Simulation summary

V₃S₅ in No. 12; DFT-r2SCAN; bulk modulus B_0: 41 GPa
CdTe in No. 223; r2SCAN+rVV10; bulk modulus B_0: 33 GPa; vs observed: CdTe (zincblende, F-43m): bulk modulus 42.4 GPa
Ca₂Cu₃O₅ in No. 65; r2SCAN+U; bulk modulus B_0: 127 GPa
ordered CdAs₀.₂₅P₀.₇₅ in No. 4; r2SCAN+rVV10; bulk modulus B_0: 69 GPa
Bi₂Sn₂Se₅ in No. 164; DFT-r2SCAN; bulk modulus B_0: 27 GPa
ScWB₃ in No. 63; DFT-r2SCAN; bulk modulus B_0: 263 GPa
Zn₃Se₂S in No. 9; DFT-r2SCAN; bulk modulus B_0: 69 GPa
HfTi₃Ir₄GeSb₃ in No. 115; DFT-r2SCAN; bulk modulus B_0: 170 GPa
ordered Ba₀.₂Ca₀.₈Se in No. 166; r2SCAN+rVV10; bulk modulus B_0: 50 GPa
InGeSiAs in Pmn21; r2SCAN+rVV10; bulk modulus B_0: 69 GPa
TaWGe in No. 46; DFT-r2SCAN; bulk modulus B_0: 240 GPa
Fe₂AlB₂ MAB phase; DFT-r2SCAN; bulk modulus B_0: 231 GPa; vs observed: bulk modulus 162.4 GPa (298 K, mechanical resonance)